Computed values

According to PBEsol, Sc4Ag4Al3In (Imm2) (remark: doubtful: it relaxed to a cell whose proportions differ from the given one's by over 8%) has a volume of 18.8 Å³ per atom.

According to PBEsol, TiCoBi (F-43m) has a volume of 17.5 Å³ per atom.

At the optPBE-vdW level, MgPtPd2 (P4/mmm) (+1% biaxial strain in the (001) plane) shows a volume of 15.8 Å³ per atom.

At the rSCAN level, MgHfPdIn (F-43m) shows a volume of 19.0 Å³ per atom.

At the HSE06 level, Cu3AsTe2Se2 (C2) shows a volume of 24.1 Å³ per atom.

According to MS1, CsAu (P-6m2) has a volume of 50.6 Å³ per atom. As measured, CsAu (Pm-3m) has a volume of 38.71 Å³/atom (diffraction).

At the SG4 level, VPd5Zn (P4/mmm) shows a volume of 14.9 Å³ per atom.

According to PET-OMAD-S+D3(BJ) (machine-learned potential), chalcopyrite AgGaSe2 (uniaxial strain ∥ [110]: +0.8%) has a volume of 23.5 Å³ per atom. Experiment gives unstrained AgGaSe2 (I-42d) a volume of 24.42 Å³/atom (diffraction).

According to r2SCAN+rVV10, NiPtF6 (R-3) (+1.5% biaxial strain in the (10-10) plane) has a volume of 11.7 Å³ per atom. Experimentally, unstrained NiPtF6 (R-3) has a volume of 12.00 Å³/atom (diffraction).

At the r2SCAN+SOC level, LuSc3S4F4 (I4mm) (ε_biax = +0.75% in the (110) plane) shows a volume of 14.3 Å³ per atom.

At the r2SCAN+rVV10 level, Fe2NiGa (F-43m) shows a volume of 11.6 Å³ per atom. In the lab, Fe2NiGa (Fm-3m) shows a volume of 12.07 Å³/atom (diffraction).

At the PET-OMAD-S (machine-learned potential) level, Hf2RuAl3 (R-3m) shows a volume of 16.4 Å³ per atom.

According to PET-OMat-S (machine-learned potential), Zn3Sn (R-3m) has a volume of 19.3 Å³ per atom.

At the MS2 level, TaRe (Pm-3m) shows a volume of 15.9 Å³ per atom.

According to rVV10, HfZrSe2Te2 (Cm) has a volume of 28.7 Å³ per atom.

At the PBEsol level, Mg3ZnO4 (Pmmm) (ε_biax = -1.2% in the (001) plane) shows a volume of 9.3 Å³ per atom.